r²SCAN+SOC run on tantalum(V) oxide (Pmmn, orthorhombic) finished: volume = 13.8 Å³ per atom; vs lab value: Ta2O5 (Pmmm): volume 12.73 Å³/atom (diffraction)
DFT (r2SCAN) run on CaPdGa2Ge (I4mm) finished: lattice constant a = 4.102 Å, lattice constant c = 11.34 Å, density = 6.238 g/cm³, mean distance to the nearest neighbour = 2.634 Å
DFT-PBEsol run on W₂VNb (Fm3̄m, cubic) (remark: without LO-TO splitting) finished: highest zone-center phonon = 275 cm⁻¹
PET-OMAD-S (machine-learned potential) run on ordered Ba₁.₅Ca₀.₅BeN₂ (Amm2, orthorhombic) finished: highest zone-centre vibration of the computed cell = 1223 cm⁻¹